{"compound": "KLuIn2Br6", "space_group": "R3", "method": "hybrid DFT (HSE06)", "theoretical minimum direct energy gap [eV]": 4.444, "hole conductivity effective mass (directional harmonic mean) [m₀]": 1.873, "arithmetic mean of the Voigt and Reuss shear moduli [GPa]": 3.25, "modulus of elasticity (Hill average) [GPa]": 8.93, "single-crystal elastic constant C11 [GPa]": 18.93, "single-crystal elastic constant C12 [GPa]": 14.16}
{"compound": "monoclinic Cs₂SrCd₂S₄", "space_group": "C2/m", "method": "DFT (PBEsol)", "polycrystalline shear wave velocity [km/s]": 1.857, "Debye temperature ΘD from the average sound velocity [K]": 199.3}
{"compound": "wurtzite BeO", "space_group": "P63mc", "system": "+1% biaxial strain in the (10-10) plane", "method": "DFT (PBEsol)", "volume [Å3/atom]": 7.0, "observed": "unstrained BeO (P63mc): volume 6.90 Å³/atom (diffraction)"}
{"compound": "monoclinic In₅Ga₃N₈", "space_group": "Cm", "method": "hybrid DFT (HSE06)", "theoretical E_gap [eV]": 1.08}
{"compound": "rhombohedral In₅Al₂As₄P₃", "space_group": "R3m", "method": "DFT (r2SCAN)", "volume [Å3/atom]": 25.7}
{"compound": "tetragonal Ta₄C", "space_group": "I4₁/amd", "method": "DFT (r2SCAN)", "N(E) within ~0.2 eV of EF [states/eV per atom]": 0.468}
{"compound": "tetragonal SiGe₇", "space_group": "P4̄m2", "method": "optB86b-vdW", "theoretical E_gap [eV]": 0.00}
{"compound": "shcherbinaite (V₂O₅)", "system": "[010] axis strained uniaxially by +4.5%", "method": "hybrid DFT (HSE06)", "remark": "doubtful: it relaxed to a cell whose proportions differ from the given one's by over 8%", "theoretical minimum direct energy gap [eV]": 4.027, "E(ε) − E(0) [meV atom⁻¹]": 8.749, "longitudinal stress in uniaxial tension (+) or compression (−) [GPa]": 4.565, "observed": "unstrained V2O5 (Pmmn): smallest direct gap 2.3 eV (powder, diffuse reflectance)"}
{"compound": "Na2CdSnTe4", "space_group": "I-4", "method": "DFT (r2SCAN)", "lowest q = 0 optical phonon frequency ν_opt (minus sign if imaginary) [cm⁻¹]": 29.04}
{"compound": "trigonal RbK₅P₂", "space_group": "P3m1", "system": "(0001) plane strained biaxially by -0.75%", "method": "Hartree-Fock", "remark": "without LO-TO splitting", "top zone-centre optical mode [cm⁻¹]": 181}
{"compound": "rhombohedral Ba₂AuCuAl₆", "space_group": "R3̄m", "method": "hybrid DFT (HSE06)", "theoretical E_gap [eV]": 0.00}
{"compound": "monoclinic Ba₃Sr₂CaF₆", "space_group": "C2/m", "method": "hybrid DFT (HSE06)", "E_f [eV per atom]": -2.99}
{"compound": "ScVO4", "space_group": "Cmcm", "method": "DFT (r2SCAN)", "volume [Å3/atom]": 13.0, "observed": "ScVO4 (I41/amd): volume 11.72 Å³/atom (diffraction)"}
{"compound": "tetragonal Mn₄Fe₂GeSi", "space_group": "P4̄m2", "system": "at 8 gigapascals", "method": "AM05", "remark": "doubtful", "N(E) within ~0.2 eV of EF [states/eV per atom]": 0.436, "spin polarization around the Fermi energy [%]": 69.45, "maximum spin magnetic moment on a single atom [Bohr magnetons]": 2.470}
{"compound": "monoclinic SrMgYWO₆", "space_group": "Cm", "method": "TM", "E_f [eV per atom]": -2.72}
{"compound": "orthorhombic Ba₄PBr₅", "space_group": "Immm", "method": "DFT (PBEsol)", "E_f [eV per atom]": -2.07}
{"compound": "MgAgAs-type TiPtGe", "system": "[110] axis strained uniaxially by +1.5%", "method": "B1WC", "theoretical E_gap [eV]": 1.74}
{"compound": "trigonal Ru₂CuAl₉", "space_group": "P3̄m1", "method": "hybrid DFT (HSE06)", "lowest q = 0 optical phonon frequency ν_opt (minus sign if imaginary) [cm⁻¹]": 97.79}
{"compound": "rhombohedral Hg₃Zn₂S₅", "space_group": "R3m", "method": "PET-MAD-S 1.6 (machine-learned potential)", "lowest q = 0 optical phonon frequency ν_opt (minus sign if imaginary) [cm⁻¹]": 19.23, "average κL at room temperature [W m⁻¹ K⁻¹]": 0.777, "lattice contribution to the thermal conductivity normal to the c axis at room temperature [W m⁻¹ K⁻¹]": 0.918, "lattice contribution to the c-axis thermal conductivity at room temperature [W m⁻¹ K⁻¹]": 0.495, "orientation-averaged phonon thermal conductivity at room temperature for isotopically pure material [W m⁻¹ K⁻¹]": 0.785}
{"compound": "SrLaAgAl", "space_group": "F-43m", "method": "WC", "volume [Å3/atom]": 27.7}
{"compound": "Ga3AlPSb3", "space_group": "Cm", "method": "DFT (r2SCAN)", "shortest center-to-vertex distance in the Ga coordination polyhedron [Å]": 2.376, "distance from Ga to its farthest first-shell neighbor [Å]": 2.694}
{"compound": "2H-MoTe₂", "space_group": "P6₃/mmc", "system": "(0001) plane strained biaxially by -1%", "method": "r²SCAN+rVV10", "strain perpendicular to the (0001) plane [%]": 0.526}
{"compound": "orthorhombic TeO₂", "space_group": "P2₁2₁2₁", "method": "DFT (PBEsol)", "remark": "without LO-TO splitting", "top zone-centre optical mode [cm⁻¹]": 780, "observed": "TeO2 (P41212): highest zone-centre phonon 786 cm⁻¹ (at 85 K, by Raman scattering, on a single crystal)"}
{"compound": "rhombohedral Mg₂RhIn₃", "space_group": "R3̄m", "method": "DFT (PBEsol)", "E_f [eV per atom]": -0.15}
{"compound": "Co2Si", "space_group": "P-62m", "system": "on the lattice of Pd2Si", "method": "DFT-LDA", "N(E) within ~0.2 eV of EF [states/eV per atom]": 1.665, "spin polarization around the Fermi energy [%]": -77.52, "maximum spin magnetic moment on a single atom [Bohr magnetons]": 1.303}
{"compound": "orthorhombic Ti₃Ru", "space_group": "Immm", "method": "DFT (r2SCAN)", "remark": "without LO-TO splitting", "top zone-centre optical mode [cm⁻¹]": 283}
{"compound": "monoclinic Mg₂RhAlIn₂", "space_group": "C2/m", "method": "DFT-LDA", "remark": "doubtful: it includes the strain energy of another functional's geometry", "mixing enthalpy with respect to R3̄m Mg₂RhAl₃ and R3̄m Mg₂RhIn₃ [meV atom⁻¹]": 14.19}
{"compound": "Li3MoO3F3", "space_group": "R3", "system": "at 6 GPa", "method": "r²SCAN+D3(BJ)-ATM", "theoretical minimum direct energy gap [eV]": 4.641}
{"compound": "orthorhombic Rh₆Cu₃SnSi₂", "space_group": "Immm", "method": "hybrid DFT (HSE06)", "E_f [eV per atom]": -0.65}
{"compound": "orthorhombic Ti₄PtZn", "space_group": "Cmmm", "system": "at the lattice parameters of Hf₄PtZn", "method": "DFT (r2SCAN)", "mean nearest-neighbour distance [Å]": 2.921, "average distance from the Ti site to its 12 nearest neighbors [Å]": 3.045}
{"compound": "Sr2ScTaO6", "space_group": "P4/mmm", "method": "LAK", "theoretical E_gap [eV]": 3.59}
{"compound": "trigonal As₂Se₃", "space_group": "P3̄m1", "system": "(0001) plane strained biaxially by +2.4%", "method": "mBJ", "theoretical E_gap [eV]": 0.65, "observed": "unstrained As2Se3 (amorphous): optical gap 1.75 eV (approximate)"}